Computed values

Compound & Space group & System & Theory & Remark & Calculated band gap E$_{g}$ [eV] & expt. \\
\hline
AgNiPt$_{4}$(101) surface & P4/mmm & film thickness 10.7 Å & r2SCAN+rVV10 & - & 0.00 & - \\
TiPd4Ni3Ge4 & P-42m & (001) surface, 12.8 Å film & HISS & - & 0.00 & - \\
WTaN(100) surface & P4/nmm & film thickness 9.2 Å & hybrid DFT (HSE06) & - & 0.00 & - \\
Nd2O2S & P-3m1 & (11-20) surface, 3.9 Å film & PBEsol+SOC & - & 0.17 & bulk Nd2O2S (P-3m1): optical gap = 4.28 eV (at an unstated temperature) \\
Bi$_{3}$TiBa(10-10) surface & P6$_{3}$/mmc & film thickness 19.5 Å & BEEF-vdW & - & 0.00 & - \\
AgW$_{6}$(10-10) surface & R-3 & film thickness 6.9 Å & hybrid DFT (HSE06) & - & 0.00 & - \\
Pd3CuZn & Cmcm & (001) surface, 8.1 Å film & hybrid DFT (HSE06) & - & 0.00 & - \\
InMnTi$_{2}$(110) surface & P4/mmm & film thickness 8.5 Å & DFT (LDA) & - & 0.00 & - \\
WTa$_{5}$C$_{6}$(110) surface & C2/m & film thickness 8.9 Å & r2SCAN+SOC & - & 0.00 & - \\
Ag$_{2}$YBa(110) surface & P4/mmm & film thickness 8.0 Å & DFT (PBEsol) & - & 0.00 & - \\
PdMoHf$_{2}$(110) surface & P4/mmm & film thickness 9.3 Å & MS1 & - & 0.00 & - \\
HfIn2 & - & (010) film, about 14 Å thick, with Cd for the outermost In & HISS & - & 0.00 & - \\
Zn$_{3}$Cd$_{2}$STe$_{4}$(11-20) surface & R3m & film thickness 4.3 Å & DFT (PBEsol) & - & 2.31 & - \\
Hf4CN & I41md & (110) surface, 8.0 Å film & DFT (r2SCAN) & - & 0.00 & - \\
Hf4MoPd & P4/mmm & - & HSEsol & - & 0.00 & - \\
Pd5AuIn6 & P2/m & (001) surface, 14.0 Å film & HSEsol & - & 0.00 & - \\
PtCoFe$_{2}$(100) surface & I-4m2 & film thickness 5.4 Å & DFT (r2SCAN) & - & 0.00 & - \\
AuYSi(11-20) surface & P6$_{3}$mc & film thickness 10.6 Å & hybrid DFT (HSE06) & - & 0.00 & - \\
Ta2MoMn & P4/mmm & (110) surface, 6.6 Å film & DFT (PBEsol) & - & 0.00 & - \\
MgHg2S3 & Cm & - & hybrid DFT (HSE06) & - & 1.43 & - \\
Na$_{3}$Sr$_{3}$Sb$_{2}$Bi & - & (10-10) film, approximately 14 Å thick, indexed in the ordered unit cell, with Ba on the outermost Sr sites & hybrid DFT (HSE06) & - & 0.88 & - \\
PtHfSe$_{3}$Te & C2/m & - & HSE06+D3(BJ) & - & 0.00 & - \\
Ga$_{3}$VNb$_{4}$(101) surface & I4/mcm & film thickness 4.4 Å & hybrid DFT (HSE06) & - & 0.00 & - \\
ZnAg$_{2}$Ca$_{3}$(110) surface & P4/mmm & film thickness 5.1 Å & hybrid DFT (HSE06) & - & 0.00 & - \\
Hf6In2N & P-3m1 & (0001) surface, 20.4 Å film & vdW-DF3-opt2 & - & 0.00 & - \\
Mg2FeGa3 & P63/mmc & (10-10) surface, 9.0 Å film & hybrid DFT (HSE06) & - & 0.00 & - \\
NiCo$_{2}$(100) surface & I4/mmm & film thickness 6.1 Å & DFT (LDA) & - & 0.00 & - \\
SnGeSi$_{14}$C$_{4}$ & Pm & - & hybrid DFT (HSE06) & doubtful & 0.21 & - \\
BiAu$_{4}$Pd$_{4}$ & - & (100) film, approximately 9 Å thick, indexed in the ordered unit cell, with Cd on the outermost Au sites & HISS & - & 0.00 & - \\
GaAl2NP2 & Imm2 & - & hybrid DFT (HSE06) & - & 1.27 & - \\
RuIr2Co2 & R-3m & (10-11) surface, 9.1 Å film & DFT (r2SCAN) & - & 0.00 & - \\
ZnCuNiY & R3m & - & hybrid DFT (HSE06) & - & 0.00 & - \\